## K1 O6 Sc1 Ti2 (Imm2, #44), on the lattice of KScHf2O6
HSE results
calculated minimum direct band gap: 3.702 eV

## Au1 Cu1 Ge2 Sr1 (I4̄m2, #119)
optB88-vdW results
mean atomic volume: 20.5 Å³ per atom

## Sc4TiC4 (I4/m)
HSE results
average DOS within approximately ±0.2 eV of the Fermi level: 0.473 states/eV per atom

## Au2 Cu1 V1 (I4̄m2, #119)
MACE-MPA-0 (machine-learned potential) results
remark: not the ground state
mean atomic volume: 15.7 Å³ per atom

## Cu1 Mg1 O2 (P4/mmm, #123)
r²SCAN results
lowest optical phonon frequency at Γ (imaginary shown as negative): -213.5 cm-1

## ordered K₁.₅Na₀.₅Se (P4̄m2, #115)
HSE results
calculated bandgap: 2.90 eV

## HfAuGa (F-43m), +1% biaxial strain in the (001) plane
HSE results
calculated minimum direct band gap: 1.239 eV

## YAgSe2 (C2/m), +1% biaxial strain in the (010) plane, other dimensions held
r²SCAN results
mean nearest-neighbour distance: 2.715 Å
distance from yttrium to the closest atom in its first coordination shell: 2.875 Å
longest Y–neighbour distance in the first coordination sphere: 2.906 Å

## Hf3 Mg1 N4 (Pm3̄m, #221)
WC results
average DOS within approximately ±0.2 eV of the Fermi level: 0.149 states/eV per atom

## ordered Si₁.₅Ge₀.₅C₃ (Cm, #8), +1.5% biaxial strain in the (100) plane, other dimensions held
PET-MAD-S 1.6 (machine-learned potential) results
E_strain: 7.667 meV/atom
avg. in-plane stress (+ = tension): 7.800 GPa

## Cl2 Co1 F4 Sn1 (P1̄, #2)
GGA-PBEsol results
remark: doubtful
a-axis lattice constant: 5.389 Å
unit-cell edge length b: 5.762 Å
cell length c: 5.951 Å

## Cu2 In3 Pd1 Y3 (P6̄2m, #189)
r²SCAN results
remark: doubtful
formation energy referenced to the P6̄2m phases of YCuIn and YPdIn: 15.36 meV/atom

## Cu5 Fe1 Pt2 (I4/mmm, #139)
EAM (force field) results
remark: not the ground state
bulk elastic modulus: 160 GPa

## Heusler Co₂MnGa, +1.6% uniaxial strain along [110]
MACE-MPA-0 (machine-learned potential) results
remark: without LO-TO splitting
highest-frequency Γ mode without LO–TO splitting: 224 cm-1
experiment: Co2MnGa (Fm-3m): highest zone-centre phonon = 260 cm⁻¹ (film, room-temperature infrared reflectance and transmittance)

## Ge1 H2 Rb1 (C2, #5)
GGA-PBEsol results
directionally averaged hole effective mass (harmonic mean): 1.786 mₑ

## Ag2FeBr4 (Cmmm)
SevenNet-0 (machine-learned potential) results
mean atomic volume: 27.4 Å³ per atom